TiNi₅ (No. 65), -2% strain applied along the [001] axis | HSE | computed bandgap: 0.00 eV
CuPt-ordered In₀.₅Al₀.₅P, P = 3 GPa | HSE | computed bandgap: 1.98 eV [expt.: In0.5Al0.5P (alloy, F-43m): smallest direct gap 2.69 eV (film, 5 K)]
CaMoN₂ (No. 194) | HSEsol | computed bandgap: 0.47 eV
Ca4N2BrI (R-3m) | r2SCANh | computed bandgap: 3.41 eV
Mg₂SnPb₃As₄ (No. 6) | HSE | computed bandgap: 0.00 eV
FeB₂ (No. 194) | HSE | computed bandgap: 0.00 eV
rock-salt CdS (Fm-3m), +3% uniaxial strain along [001] | DD-RSH-CAM | computed bandgap: 1.40 eV [expt.: unstrained CdS (phase not stated): band gap 2.4 eV (bulk crystal)]
Pd₃PtGe₄ (No. 6) | HSE12s+SOC | computed bandgap: 0.00 eV
AuGaTe2 (P3m1) | HSE | computed bandgap: 0.00 eV
ordered Ga₀.₅Al₀.₅N (No. 59) | GGA-PBEsol | computed bandgap: 2.08 eV
inverse perovskite LiBaF₃ | HSE | computed bandgap: 8.79 eV [expt.: band gap 9.8 eV]
Sc2Ir (I4/mmm) | DFT-LDA | computed bandgap: 0.00 eV